DFT results

According to DFT (r2SCAN), jalpaite (Ag3CuS2) has a unit-cell parameter a of 8.579 angstrom and a c-axis length of 11.990 angstrom. As measured, it has a = 8.637, c = 11.769 Å (powder XRD).
At the r2SCANh level, Heusler LiPd2Ge in Fm-3m shows a unit-cell parameter a of 6.009 angstrom. In experiments on it, a = 6.01 Å (Heusler (L2_1A type), X-ray diffraction).
According to hybrid DFT (HSE06), zinc-blende GaSb in F-43m has a unit-cell parameter a of 6.140 angstrom. Experiment gives GaSb (F-43m) a = 6.13 Å (zincblende).
According to DFT (LDA), vacancy-ordered double perovskite Cs2TeI6 has a unit-cell parameter a of 11.341 angstrom. Experiment gives it a = 11.691 Å (single crystal, 293 K, single-crystal X-ray diffraction).
According to HSEsol, Au2HfAl in Fm-3m has a unit-cell parameter a of 6.531 angstrom. In experiments on Au2HfAl (Fm-3m), a = 6.55 Å (Cu2AlMn type, from two-phase alloy of this nominal composition, X-ray powder diffraction).
According to HSE06+D3, LuCd4O(BO3)3 in Cm has a unit-cell parameter a of 7.869 angstrom, a cell length b of 15.627 angstrom, a c-axis length of 3.427 angstrom and a ∠(a, c) of 99.70 deg.
According to PBE+D3, NaFeO2 in Pna21 has a unit-cell parameter a of 5.668 angstrom, a cell length b of 7.029 angstrom and a c-axis length of 5.404 angstrom. In experiments on NaFeO2 (Pna21), a = 5.672, b = 7.136, c = 5.377 Å (diffraction, on the paper's own axes).
According to rev-vdW-DF2, parawollastonite-type CdSiO3 has a unit-cell parameter a of 7.002 angstrom, a cell length b of 7.319 angstrom, a c-axis length of 15.147 angstrom and a ∠(a, c) of 94.75 deg. Experimentally, it has a = 6.946, b = 7.256, c = 15.07 Å (on the paper's own axes).
At the BLYP level, CsBi4Te6 in C2/m (remark: it relaxed far from the starting structure) shows a unit-cell parameter a of 54.688 angstrom, a cell length b of 4.585 angstrom, a c-axis length of 15.365 angstrom and a ∠(a, c) of 97.50 deg. In the lab, it shows a = 51.92, b = 4.402, c = 14.512 Å (single crystal, 293 K, single-crystal X-ray diffraction, on the paper's own axes).
At the DFT-PBE level, CsInCl3 in I4/m shows a unit-cell parameter a of 17.400 angstrom and a c-axis length of 11.234 angstrom.
According to DFT-PBE, chalcopyrite CdSiAs2 has a unit-cell parameter a of 5.972 angstrom and a c-axis length of 11.084 angstrom. When CdSiAs2 (I-42d) is measured, a = 5.884, c = 10.882 Å (chalcopyrite, 298 K).
According to rev-vdW-DF2, Sr2SnSe5 in P21212 has a unit-cell parameter a of 12.144 angstrom, a cell length b of 16.544 angstrom and a c-axis length of 8.592 angstrom. Experimentally, Sr2SnSe5 (P21212) has a = 12.028, b = 16.541, c = 8.611 Å (293 K, diffraction, on the paper's own axes).
According to BLYP, B33 ZrNi has a unit-cell parameter a of 3.373 angstrom, a cell length b of 10.102 angstrom and a c-axis length of 4.095 angstrom. In the lab, it shows a = 3.268, c = 4.101 Å (on the paper's own axes).
At the r2SCANh level, rutile TiO2 in P42/mnm shows a unit-cell parameter a of 4.580 angstrom and a c-axis length of 2.948 angstrom. In the lab, it shows a = 4.59, c = 2.96 Å (powder, X-ray diffraction).
According to optB86b-vdW, KEuPSe4 in P21/m has a unit-cell parameter a of 6.798 angstrom, a cell length b of 6.898 angstrom, a c-axis length of 9.011 angstrom and a ∠(a, c) of 108.02 deg. As measured, KEuPSe4 (P21/m) has a = 6.847, b = 6.952, c = 9.044 Å (crystal structure refinement, on the paper's own axes).
At the DFT-PBEsol level, Ba4Ge3S9Cl2 in P63 shows a unit-cell parameter a of 9.737 angstrom and a c-axis length of 11.984 angstrom. Experiment gives Ba4Ge3S9Cl2 (P63) a = 9.82, c = 12.054 Å (293 K, diffraction).